DFT results

## rhombohedral CdHg₂S₂Se (R3m)
PET-OMAD-S (machine-learned potential) results
bulk modulus K: 55 GPa

## ZrAl3-type MnPd₃
CHGNet 0.3.0 (machine-learned potential) results
cell volume per atom: 15.2 A^3/atom
observed: volume = 14.83 Å³/atom (diffraction)

## monoclinic CaLu₂TiP₄ (P2/m)
HSE06 results
theoretical band gap: 0.00 eV

## hexagonal TlLuTe₂ (P6₃/mmc)
LDA results
ΔH_f: -0.93 eV per atom

## tetragonal SiO₂ (I4₁/amd)
RPA@r2SCAN results
relative total energy (C2/m phase taken as zero): 26.46 meV atom⁻¹

## trigonal CuPdAu₇ (P3̄1c)
TM results
mean density of states in a window of roughly ±0.4 eV centred on E_F: 0.334 states/eV per atom

## monoclinic Ti₃Fe₂Co (Cm)
MACE-MPA-0 (machine-learned potential) results
remark: without LO-TO splitting
highest-frequency Γ mode without LO–TO splitting: 279 cm^-1

## monoclinic Ti₅Pt₃Ni₂Ge₅ (C2), at 15 GPa
HSE06 results
theoretical minimum vertical band gap: 1.319 eV

## rhombohedral N (R3̄c), at 1 GPa
GW (G₀W₀@HSE06) results
theoretical minimum vertical band gap: 13.49 eV
observed: N2 (Pa-3): optical gap = 8.5 eV (film, 6 K, VUV absorption)

## tetragonal MnFe₂Sn (P4/mmm)
AM05+SOC results
mean density of states in a window of roughly ±0.4 eV centred on E_F: 1.080 states/eV per atom
largest local magnetic moment (spin contribution): 2.865 Bohr magnetons
maximum on-site orbital magnetic moment (absolute value): 0.023 Bohr magnetons

## monoclinic Pt₂MoTeSe₅ (Cm)
r2SCAN results
remark: doubtful: it relaxed to a cell whose proportions differ from the given one's by over 8%
cell volume per atom: 24.3 A^3/atom

## monoclinic Li₂LaSbTe₃S (Pm)
PBEsol results
ΔH_f: -0.99 eV per atom

## A15 Nb₃Sn, -3% biaxial strain in the (110) plane
HSE12s results
elastic strain energy: 15.48 meV atom⁻¹
mean in-plane stress σ_∥ (positive = tensile): -7.992 GPa

## trigonal Li₂TeCl₆ (P3̄1m), P-31m order with 33% unlike pairs
r2SCAN results
remark: doubtful: it includes the strain energy of another functional's geometry
relative energy vs. the P3̄1m ordering with 67% heteroatomic pairs: 402.0 meV atom⁻¹

## monoclinic ZrVS₃Se (Pm)
rVV10 results
lowest zone-centre optic mode frequency (negative when imaginary): 79.45 cm^-1

## Ga3Te4 (C2/m)
HSE06 results
mean density of states in a window of roughly ±0.2 eV centred on E_F: 0.177 states/eV per atom

## orthorhombic ordered InOCl₀.₅Br₀.₅ (Pmm2)
QSGW results
theoretical band gap: 4.91 eV

## rhombohedral In₃Ga₂P₂Bi₃ (R3m), on the lattice of In3Ga2P2Sb3
r2SCAN results
mean NN distance: 2.607 Å
average nearest-neighbor distance at the 4-coordinate Bi site: 2.743 Å

## BaCu2Bi4 (Cmmm), +1.6% biaxial strain in the (010) plane
rev-vdW-DF2 results
cell volume per atom: 28.6 A^3/atom

## MnHgTe2 (R-3m), spins up-up-down-down
r2SCAN results
mean density of states in a window of roughly ±0.4 eV centred on E_F: 0.506 states/eV per atom
largest local magnetic moment (spin contribution): 3.800 Bohr magnetons

## rhombohedral ordered GaSe₀.₅S₀.₅ (R3m), +2% biaxial strain in the (0001) plane, other dimensions held
r2SCAN+D3(BJ) results
hole eff. mass (directional harmonic avg.): 0.405 m_0
elastic strain energy: 7.441 meV atom⁻¹
mean in-plane stress σ_∥ (positive = tensile): 2.631 GPa

## trigonal BaMnOsO₆ (P312), spins parallel
AM05 results
cell volume per atom: 14.3 A^3/atom

## Zn5CdGeO8 (Immm)
PBEsol+D3(BJ) results
average electron effective mass: 0.21 m_0

## triclinic Na₂CuAsO₄ (P1), on the lattice of Ag2CuAsO4
r2SCAN results
mean NN distance: 1.878 Å
mean distance between the Na site and its first-shell neighbors: 2.403 Å